First-principles data

GeC (R-3m)
functional: PET-MAD-S 1.6 (machine-learned potential)
average volume per atom: 12.2 Å3/atom

tetragonal CoNiAl₂ (P4/mmm)
functional: revTPSS
remark: doubtful: it includes the strain energy of another functional's geometry
mixing enthalpy with respect to Pm-3m NiAl and Pm-3m CoAl: 17.60 meV per atom

rhombohedral MgCaO₂ (R-3m)
functional: mBJ
theoretical band-gap energy: 6.04 eV

trigonal ordered ZnS₀.₅Te₀.₅ (P3m1), external pressure of 0.5 GPa
functional: LDA
hole effective mass (harmonic mean over directions): 0.251 m₀

Nb₂AlC MAX phase (P6₃/mmc), external pressure of 2 GPa
functional: WC
DOS near EF (about ±0.2 eV): 0.390 states/eV per atom

RbInSe2 (R-3m)
functional: PBEsol
hole effective mass (harmonic mean over directions): 0.527 m₀
Hill-averaged shear modulus GH: 19.19 GPa
polycrystalline Young's modulus (Hill): 49.47 GPa
elastic stiffness c11: 64.97 GPa
elastic stiffness c12: 29.90 GPa

WSiC2 (P63mc)
functional: PET-OMAD-S (machine-learned potential)
K0: 225 GPa

hexagonal TiC₂ (P6/mmm)
functional: PBEsol
remark: without LO-TO splitting
maximum zone-center phonon frequency (no LO-TO splitting): 1136 1/cm

hexagonal NbB₂
functional: PBEsol
remark: without LO-TO splitting
maximum zone-center phonon frequency (no LO-TO splitting): 809 1/cm

rhombohedral ordered Sc₀.₅In₀.₅N (R-3m)
functional: PET-OMat-S+D3(BJ) (machine-learned potential)
lowest zone-centre optic mode frequency (negative when imaginary): 101.5 1/cm
mean κ_lat (T = 300 K): 9.732 W m-1 K-1
κL (⊥ c, 300 K): 10.90 W m-1 K-1
lattice thermal conductivity parallel to c (300 K): 7.390 W m-1 K-1
mean κ_lat of the monoisotopic crystal at room temperature: 9.738 W m-1 K-1

delafossite AgInO₂ (R-3m), +3% biaxial strain parallel to (0001)
functional: PBEsol
K0: 107 GPa

hexagonal ordered Ta₀.₅Nb₀.₅N (P-6m2), periodic 1/1 multilayer
functional: revPBE
DOS near EF (about ±0.4 eV): 0.092 states/eV per atom

K2S (Fm-3m), at 2 GPa
functional: PET-OMat-S (machine-learned potential)
average volume per atom: 31.7 Å3/atom
expt.: K2S (Fm-3m) at ambient pressure: volume 33.65 Å³/atom (diffraction)

GaB2N2P (I-4m2)
functional: LDA
theoretical direct band gap: 0.883 eV

α-Mg₃Sb₂, under uniaxial strain of +2% in the [11-20] direction
functional: PBEsol
lowest zone-centre optic mode frequency (negative when imaginary): 72.94 1/cm

rock salt SrTe (Fm-3m)
functional: PBE
theoretical band-gap energy: 1.70 eV
expt.: smallest direct gap 3.6 eV (optical spectroscopy)

tetragonal NiIn₂ (I4/mcm)
functional: r2SCAN
lowest zone-centre optic mode frequency (negative when imaginary): 65.70 1/cm

K (Im-3m)
functional: PBE+D3(BJ)
DOS near EF (about ±0.2 eV): 0.734 states/eV per atom
average vF: 8.373 10⁵ m/s
orientationally averaged unscreened plasma frequency: 4.224 eV
orientationally averaged ρλ figure of merit: 21.82 10⁻¹⁶ Ω m²
expt.: plasma energy 3.94 eV (from optical plasma edge, core polarisation neglected)

rhombohedral GaBAsSb (R3m), +2.4% biaxial strain parallel to (0001), zero out-of-plane strain
functional: r2SCAN
mean nearest-neighbour distance: 2.256 Å
min. As–1NN distance: 2.091 Å
first-shell As bond distance (max.): 2.091 Å

chalcopyrite AgAlTe₂
functional: PBE+D3
electron band mass: 0.12 m₀

antifluorite Rb₂Se (Fm-3m)
functional: PBEsol
electron band mass: 0.31 m₀

hexagonal ReB₂
functional: PBEsol
remark: without LO-TO splitting
maximum zone-center phonon frequency (no LO-TO splitting): 800 1/cm

rhombohedral ZnSiN₂ (R3m), +0.75% biaxial strain parallel to (0001)
functional: r²SCAN+D4
average volume per atom: 10.5 Å3/atom

tetragonal RuIrCuAg (P4mm)
functional: PET-OMat-S (machine-learned potential)
lowest zone-centre optic mode frequency (negative when imaginary): 85.74 1/cm

zinc blende CdTe, +1.2% biaxial strain parallel to (001)
functional: PBE
average volume per atom: 36.8 Å3/atom
expt.: unstrained CdTe (F-43m): volume 34.01 Å³/atom (diffraction)

D022 NbNi₃
functional: PBEsol
average volume per atom: 11.9 Å3/atom
expt.: volume 12.14 Å³/atom (diffraction)

B2 MgAg (Pm-3m), at 10 GPa
functional: PBEsol
a: 3.168 Å
volumetric mass density: 6.901 g cm⁻³
mean nearest-neighbour distance: 2.744 Å
min. Ag–1NN distance: 2.744 Å
first-shell Ag bond distance (max.): 2.744 Å
change in cell volume: -10.20 %
expt.: MgAg (β, cP2, Pm-3m) at ambient pressure: a = 3.31 Å; MgAg (Pm-3m) at ambient pressure: density 6.042 g/cm³ (single crystal, 298 K)

hexagonal W₂AlN (P6₃/mmc)
functional: PBEsol
K0: 271 GPa

tetragonal InBN₂ (P-4m2)
functional: PBEsol on HSE06 bands + SOC
μn (directional avg., T = 300 K): 702.8 cm² V⁻¹ s⁻¹
μe,ab (300 K): 706.9 cm² V⁻¹ s⁻¹
electron mobility μe in the c direction at room temperature: 694.4 cm² V⁻¹ s⁻¹
electron mobility at room temperature averaged over directions in the strained plane: 706.9 cm² V⁻¹ s⁻¹
out-of-plane electron mobility at room temperature under in-plane strain: 694.4 cm² V⁻¹ s⁻¹
isotropically averaged hole mobility (T = 300 K): 86.69 cm² V⁻¹ s⁻¹

zinc blende ZnS (F-43m), +2.4% biaxial strain parallel to (001)
functional: PBE
lowest zone-centre optic mode frequency (negative when imaginary): 251.9 1/cm

cubic ordered Sn₀.₈₇₅Ge₀.₁₂₅ (P-43m)
functional: PET-OMAD-S (machine-learned potential)
enthalpy of formation: 0.02 eV/atom

galena (PbS)
functional: PBEsol
theoretical direct band gap: 0.196 eV
expt.: smallest direct gap 0.41 eV (rocksalt, 300 K)